Calculated properties

At the a Pourbaix diagram (r2SCAN+U, with tabulated energies of ions and oxides) level, 2H-BaMnO3 (P63/mmc) shows a worst-case fractional loss of atoms except O and H by dissolution or volatilisation at pH 14 for potentials from 0.6 to 1.5 V of 100 %, a Pilling–Bedworth ratio for the O-containing solids formed at the material's least stable point from 0.6 to 1.5 V at pH 14 of 0.00 and a highest energy above the Pourbaix hull at pH 14 for potentials from 0.6 to 1.5 V of 0.14 eV/atom.